Simulation summary

Hf2TiTe2 [I4/mmm], (001) surface; r2SCAN+D4; vacuum work function: 3.9 eV
orthorhombic ScBS₃ [Pnma]; DFT-r2SCAN; calculated density: 2.64 g cm⁻³; atomization energy per atom: 5.03 eV per atom
trigonal Bi₅GdGe₆Te₁₅ [P31m]; a learned potential, harmonic, on a structure that the potential relaxed and DFT didn't; frequency of the softest zone-centre optic mode with a machine-learning interatomic potential (negative when imaginary): -37 cm-1; highest Γ-point phonon frequency without LO-TO splitting (machine-learning potential): 164 cm-1; phonon ω_min over cell-doubling q (ML potential, < 0 if imaginary): -25 cm-1; largest imaginary phonon frequency from a machine-learning potential (given as negative, 0 if none): -37 cm-1; phonon ω_max (MLIP): 165 cm-1
orthorhombic YPdIn₂ intermetallic [Cmcm], (112) facet; DFT-r2SCAN; vacuum work function: 4.0 eV
Mn7Ni2Al7 [Pmm2], (122) surface; RPBE (remark: on the second side of (122), next to Al, Mn and Ni); dissociative adsorption barrier of gas-phase N₂ (RPBE): 1.26 eV; RPBE transition-state energy for N₂ dissociation: 1.26 eV; RPBE dissociative adsorption energy of N₂ (adjacent fragments): -0.72 eV
monoclinic NiMgP₂O₇ [C2]; r2SCAN+U; calculated density: 3.66 g cm⁻³; E_compound − E_competing phases: 7 meV per atom
tetragonal BiGa₂S₄ (bismuth gallium sulfide) [P4/nnc]; DFT-HSE06; calculated band gap: 3.3 eV
tetragonal Pd₄Pt₄Ga intermetallic [I4/mmm]; DFT-r2SCAN; magnetic moment: 0.0 μ_B/atom
triclinic Al₇Ga₆MoSb₆As₇O [P1]; r2SCAN+rVV10; calculated smallest direct band-gap energy Eg,dir: 0.19 eV
trigonal Lu₄Hf₃S₁₂ (lutetium hafnium sulfide) [P3̄]; r2SCAN+D4; magnetic moment: 0.0 μ_B/atom
trigonal ordered TaTe₁.₅S₀.₅ [P3̄m1]; r2SCAN+rVV10; G-modulus: 23 GPa; Young's modulus: 58 GPa
CoTaTe4 [Pmn21]; r2SCAN+rVV10; atomic volume: 26 A^3/atom
monoclinic K₃AgSn₂O₆ (potassium silver tin oxide) [P2₁]; DFT-r2SCAN; G-modulus: 19 GPa; Young's modulus: 49 GPa
Mg6As3P [Ia-3], carriers: holes; HSE06 with spin-orbit coupling where it matters, averaged at 300 K, over all directions; ⟨mh*⟩ (HSE06): 1.29 m0
orthorhombic Mg₄CdV₃F₁₆ (magnesium cadmium vanadium fluoride) [Imm2], (101) facet; r2SCAN+U (remark: may be polar); E_surf: 0.8 J m-2
NaCu3Ti4O12 [P-1]; DFT-r2SCAN; E_f: -2.3 eV per atom
SrGeOSe2 [P212121]; r2SCAN+rVV10; K0: 33 GPa
orthorhombic CaLuYO₄ (calcium lutetium yttrium oxide) [Pnma]; DFT-r2SCAN; calculated density: 6.45 g cm⁻³; E_compound − E_competing phases: 30 meV per atom; atomization energy per atom: 6.78 eV per atom
tetragonal SrTiO3 [I4/mcm], (111) surface; DFT-r2SCAN; E_surf: 1.2 J m-2
triclinic W₇CeCa₂₃PoO₄₈ [P1̄]; DFT-r2SCAN; calculated density: 5.27 g cm⁻³; E_compound − E_competing phases: 32 meV per atom; atomization energy per atom: 6.07 eV per atom
orthorhombic Li₅InO₄ (lithium indium oxide) [Pmmn], (101) facet; DFT-r2SCAN; molecular H₂ adsorption energy (DFT, r2SCAN): -0.11 eV
triclinic MnAl (manganese aluminum) [P1̄]; r2SCAN, from the elastic constants; longitudinal elastic wave velocity of the polycrystalline aggregate: 6.39 km/s; polycrystalline shear wave velocity vs: 3.99 km/s; Debye temperature (TD) derived from the elastic tensor: 534 K
orthorhombic Al₂MoWLiB₂ [Cmcm]; DFT-r2SCAN; calculated density: 7.13 g cm⁻³; E_compound − E_competing phases: 46 meV per atom; atomization energy per atom: 5.29 eV per atom; total DOS at the Fermi energy: 0.32 per eV per atom
hexagonal SnTaS₂ (tin tantalum sulfide) [P6₃/mmc]; r2SCAN+rVV10; E_f: -1.0 eV per atom
rhombohedral Al₂MgTe₂S₂ [R3̄m]; r2SCAN+rVV10; G-modulus: 19 GPa; Young's modulus: 48 GPa
tetragonal CdGa₂SnN₄ (cadmium gallium tin nitride) [I4̄], (102) facet; DFT-r2SCAN; E_surf: 1.7 J m-2
Th5Pt2In4 [Pbam]; DFT-r2SCAN; atomic volume: 27 A^3/atom
monoclinic LiBiTiO₄ (lithium bismuth titanium oxide) [P2/c]; r2SCAN+rVV10; E_f: -2.4 eV per atom
tetragonal ordered SrSmGa₀.₇₅Al₀.₂₅O₄ [P4mm]; rev-vdW-DF2; calculated density: 6.37 g cm⁻³; E_compound − E_competing phases: 32 meV per atom
Cd2Cr3IrS8 [R-3m], (01-12) surface; DFT-r2SCAN; E_surf: 0.9 J m-2
palmierite-type barium orthovanadate; DFT-HSE06; calculated smallest direct band-gap energy Eg,dir: 5.55 eV; calculated band gap including spin-orbit coupling: 5.37 eV [experimental value: optical gap 3.57 eV (powder, diffuse reflectance edge), band gap 3.8 eV (powder, diffuse reflectance)]
Ba2YTcO6 [Fm-3m]; DFT-r2SCAN; K0: 150 GPa